tetragonal Y₃GaAlN₅ (space group I4mm) / MS-B86bl / calculated Eg 0.20 eV
Mg2Cd3S3Te2 (space group R3m), -1.6% uniaxial strain along [11-20] / HSE06 / calculated Eg 0.94 eV
rhombohedral WSSe (space group R3m) / DD-RSH-CAM / calculated Eg 1.48 eV; vs measured: WSSe (R3m): optical gap 1.84 eV (film, 1 layer, photoluminescence band centre)
tetragonal CdCuOS (space group P4/nmm) / HSE03 (remark: doubtful: it relaxed to a cell whose proportions differ from the given one's by over 8%) / calculated Eg 0.00 eV
trigonal ordered MgSe₀.₅Te₀.₅ (space group P3m1), at 4.5 GPa / HSE06 / calculated Eg 2.86 eV
tetragonal ordered GeSe₀.₅Te₀.₅ (space group I-42d) / HSE06 / calculated Eg 0.00 eV
rhombohedral InAlPAs (space group R3m) / TPSSh / calculated Eg 1.96 eV
rhombohedral ordered In₀.₄Al₀.₆N (space group R3m), +1% biaxial strain in the (0001) plane / v2-sregTM / calculated Eg 1.12 eV
AgAlSe2 (space group P-4m2) / r2SCAN0 / calculated Eg 2.84 eV; vs measured: AgAlSe2 (chalcopyrite, I-42d): band gap 2.55 eV
trigonal B₂NP (space group P3m1), at 4 GPa / HSE06 / calculated Eg 0.94 eV
orthorhombic Ga₃AlPAs₃ (space group Amm2), +1.5% biaxial strain in the (001) plane / HSE06 / calculated Eg 1.53 eV
orthorhombic Na₃HF₂ (space group Immm), -1.6% uniaxial strain along [001] / GW (G0W0@r2SCAN) / calculated Eg 8.57 eV
rhombohedral Al₇As₅Sb₂ (space group R3m) / HISS / calculated Eg 1.32 eV
orthorhombic CuIrNi₂Al₄ (space group Pmm2) / HSEsol / calculated Eg 0.00 eV
PbHgTeSe (space group Cm) / mTASK / calculated Eg 1.59 eV
trigonal ordered GaP₀.₅As₀.₅ (space group P3m1), +1% biaxial strain in the (0001) plane / r2SCANh / calculated Eg 1.62 eV; vs measured: unstrained GaP0.5As0.5 (alloy, F-43m): band gap 2.0 eV (300 K)
monoclinic VCrSe₄ (space group P2/m) / BEEF-vdW / calculated Eg 0.00 eV
trigonal PtNiSi (space group P3m1), +3.6% uniaxial strain along [1-100] / N12 (remark: doubtful: it relaxed to a cell whose proportions differ from the given one's by over 8%) / calculated Eg 0.00 eV; vs measured: unstrained PtNiSi (P-62m): band gap 0 eV (metallic, no gap)
hexagonal yttrium oxide (space group P-3m1), at 8 GPa / HSE12+SOC / calculated Eg 6.33 eV; vs measured: Y2O3 (bixbyite, Ia-3) at ambient pressure: band gap 5.5 eV
YNbSe4 (space group C2/c), -2% biaxial strain in the (010) plane / PBEsol / calculated Eg 0.00 eV
trigonal CaZnSbH (space group P3m1) / HSE06 / calculated Eg 1.56 eV
tetragonal MnRe₃Ga₄Si₄ (space group I4mm), +3% uniaxial strain along [110] / revPBE0 / calculated Eg 1.51 eV
trigonal Pb₂CdSTe₂ (space group P-3m1) / HSE06 / calculated Eg 0.78 eV
orthorhombic CaLaGaSi (space group Amm2) / HSE03 / calculated Eg 0.00 eV
trigonal Hg₂Zn₂S₃Se (space group P3m1) / HSE06 / calculated Eg 0.78 eV
TaCuGe2 (space group P4/nmm) / r2SCAN / calculated Eg 0.00 eV
monoclinic Ga₃AlPN₃ (space group Pm), +1.6% uniaxial strain along [100] / r2SCAN+D3(BJ) (remark: doubtful: the gap is so narrow that the bands may be crossed or inverted) / calculated Eg 0.14 eV
KC2O2 (space group C2/m), on the lattice of RbC2O2 / PBEsol / calculated Eg 2.69 eV
trigonal WMoS₃Se (space group P3m1) / PBEsol+DMFT / calculated Eg 0.59 eV
K3OBr (space group P4/mbm) / PBEsol / calculated Eg 0.95 eV
hexagonal Mn₂Ge (space group P6₃/mmc), +3% shear strain between [0001] and [11-20] / r2SCAN+rVV10 / calculated Eg 0.00 eV
rhombohedral CdZnSn₂O₆ (space group R3), on the lattice of CoZnSn2O6 / HSE06 / calculated Eg 3.46 eV